Simulation summary

| Formula | Symmetry | Functional | Calculated E$_g$ [eV] | measured |
|---|---|---|---|---|
| RuAsTe | P2$_1$/c | DD-r²SCANH with spin-orbit coupling | 1.32 | - |
| stannite-type Ag$_2$ZnSnS$_4$ | - | hybrid DFT (HSE06) | 1.35 | - |
| Ba$_2$Ca$_2$Sb$_2$S | I4/mmm | G0W0 with spin-orbit coupling | 1.31 | - |
| YAl$_7$N$_8$ | Cm | hybrid DFT (HSE06) | 4.54 | - |
| LaIn5 | Immm | DFT (r2SCAN) | 0.00 | - |
| Zr10Sn3Sb3 | P-62m | DFT (r2SCAN) | 0.00 | - |
| chalcopyrite BeSiAs$_2$ | - | HSEsol | 1.55 | - |
| P$_2$Se$_3$ | P2$_1$/c | r²SCAN+rVV10 | 1.91 | - |
| InGa$_7$Bi$_8$ | F$\bar{4}$3m | hybrid DFT (HSE06) | 0.00 | - |
| half-Heusler HfNiSn | - | DFT (r2SCAN) | 0.51 | band gap 0.49 eV (roughly, above 200 K, from the activation of conduction, on a single crystal) |
| YAgCr$_2$O$_8$ | I$\bar{4}$ | hybrid DFT (HSE06) | 2.47 | - |
| zinc blende CoO | F$\bar{4}$3m | r²SCAN+U | 1.47 | - |
| NaMgBO$_3$ | C2/c | hybrid DFT (HSE06) | 5.54 | - |
| In2ZrSe3 | P21/m | HSEsol | 0.33 | - |
| ThCu$_2$Sn$_2$ | P4/nmm | DFT (r2SCAN) | 0.00 | - |
| WMo$_2$MnB$_4$ | Imm2 | DFT (r2SCAN) | 0.00 | - |
| AgCuZnGeTe$_4$ | I$\bar{4}$ | DFT (r2SCAN) | 0.00 | - |
| Pd$_5$SnTe$_2$ | I4/mmm | DFT (r2SCAN) | 0.00 | - |
| Ag2RuF6 | C2/m | DFT (r2SCAN) | 0.65 | - |
| YTa$_7$O$_{19}$ | P$\bar{6}$c2 | DD-RSH-CAM with spin-orbit coupling | 5.71 | - |
| BaZnB$_2$O$_5$ | C2 | hybrid DFT (HSE06) | 5.45 | - |
| t-ZrO$_2$ | - | r²SCAN+rVV10 | 4.59 | band gap 5.8 eV (tetragonal) |
| NaZn2InTe4 | I-42m | HSEsol | 1.85 | - |
| Co4ZnSi3 | R3 | DFT (r2SCAN) | 0.00 | - |